First-principles data

spinel zinc chromite was studied in r²SCAN+U, where its atomic volume equals 10.3 Å3/atom. Measurements on it find a volume of 10.32 Å³/atom (298 K, diffraction).

B2 nickel monoaluminide was studied in DFT (r2SCAN), where its atomic volume equals 11.7 Å3/atom. When it is measured, the volume is 11.96 Å³/atom (diffraction).

palladium(II) selenide (PdSe) (space group #135) was studied in PBE+D3, where its atomic volume equals 19.8 Å3/atom. Experimentally, it has a volume of 19.50 Å³/atom (153 K, diffraction).

rock-salt BaO (space group Fm-3m) was studied in DFT (PBE), where its atomic volume equals 21.6 Å3/atom.

Within rev-vdW-DF2, KBaB5O9 (space group P21/c) is found to have an atomic volume of 12.4 Å3/atom. As measured, it has a volume of 12.29 Å³/atom (296 K, diffraction).

Ba<sub>2</sub>B<sub>10</sub>O<sub>17</sub> (space group #2) was studied in DFT (PBE) (remark: it relaxed far from the starting structure), where its atomic volume equals 11.3 Å3/atom. Measurements on it find a volume of 10.64 Å³/atom (296 K, diffraction).

Heusler Pd<sub>2</sub>ZrAl was studied in hybrid DFT (HSE06), where its atomic volume equals 16.5 Å3/atom.

Ti<sub>2</sub>Ga (space group #194) was studied in MS2, where its atomic volume equals 15.8 Å3/atom. In the lab, it shows a volume of 16.15 Å³/atom (diffraction).

cubic vanadium monoxide was studied in optB86b-vdW, where its atomic volume equals 9.0 Å3/atom. In experiments on VO (Fm-3m), the volume is 8.74 Å³/atom (diffraction).

Within PET-OMATPES (a learned potential that was trained on r²SCAN), at its own relaxed structure and not DFT's, D8₈ Mn<sub>5</sub>Si<sub>3</sub> is found to have an atomic volume of 12.7 Å3/atom. In experiments on Mn5Si3 (P63/mcm), the volume is 12.44 Å³/atom (diffraction).

AlB2-type NbB2 (space group P6/mmm) was studied in DFT (PBE), where its atomic volume equals 9.3 Å3/atom.

alamosite (lead metasilicate) was studied in SCAN, where its atomic volume equals 14.8 Å3/atom. Experiment gives it a volume of 14.79 Å³/atom (diffraction).

Within rVV10, C15 ScIr<sub>2</sub> (space group #227) is found to have an atomic volume of 17.4 Å3/atom. In the lab, it shows a volume of 16.53 Å³/atom (diffraction).

chromium(III) fluoride (CrF<sub>3</sub>) (space group #167) was studied in r²SCANh, where its atomic volume equals 11.7 Å3/atom.

LaIn3 (space group Pm-3m) was studied in RPBE, where its atomic volume equals 28.6 Å3/atom.

CdI2-type manganese iodide was studied in r²SCAN+D3 (remark: D3 may have made this false), where its atomic volume equals 33.5 Å3/atom.